intermetallic ZrGaInAl [Pmmm] by HSE12s → cell volume per atom 19 Å³ per atom
SnCl2 [C2/m], +1.2% biaxial strain in the (100) plane by LDA → cell volume per atom 25 Å³ per atom; vs experimental value: unstrained SnCl2 (Pnma): volume = 26.49 Å³/atom (diffraction)
SrAu2AlSn [Imm2] by PBEsol → cell volume per atom 23 Å³ per atom
sodium strontium cesium chloride NaSr2CsCl6 [R3] by PBEsol → cell volume per atom 32 Å³ per atom
Lu1 O7 Sc1 Si2 [C2] by PBEsol → cell volume per atom 12 Å³ per atom
Cd2 S2 Se3 Te1 Zn4 [C2] by PBEsol → cell volume per atom 24 Å³ per atom
Mg1 S3 Te1 Zn3 [Amm2] by PBEsol → cell volume per atom 22 Å³ per atom
Mg1 Po1 Te1 Zn1 [Cc] by PET-MAD-S 1.6 (machine-learned potential) → cell volume per atom 33 Å³ per atom